LaCu2BiO2Se2 (#99), +1.5% (100) biaxial strain
functional: AM05
mean atomic volume: 17.5 Å³/atom

Ba2SrCaTe4 (I4/mmm)
functional: r²SCAN+D3(BJ)
mean atomic volume: 39.2 Å³/atom

Ti3Zn2Al (#65)
functional: hybrid DFT (HSE06)
mean atomic volume: 15.6 Å³/atom

RhSc2AlS6 (#148)
functional: DFT-PBEsol
mean atomic volume: 18.3 Å³/atom

Sc2HfAu2 (P-3m1)
functional: DFT (LDA)
mean atomic volume: 20.8 Å³/atom

L12 TiPt3 (Pm-3m), +2% uniaxial strain along [111]
functional: PET-OMat-S (machine-learned potential)
mean atomic volume: 15.5 Å³/atom
observed: unstrained TiPt3 (Pm-3m): volume = 14.80 Å³/atom (diffraction)

Ti2TaZrN4 (#139)
functional: DFT-PBEsol
mean atomic volume: 10.3 Å³/atom

L12 TiNi3
functional: EAM (force field)
mean atomic volume: 12.2 Å³/atom
observed: TiNi3 (P63/mmc): volume = 11.67 Å³/atom (diffraction)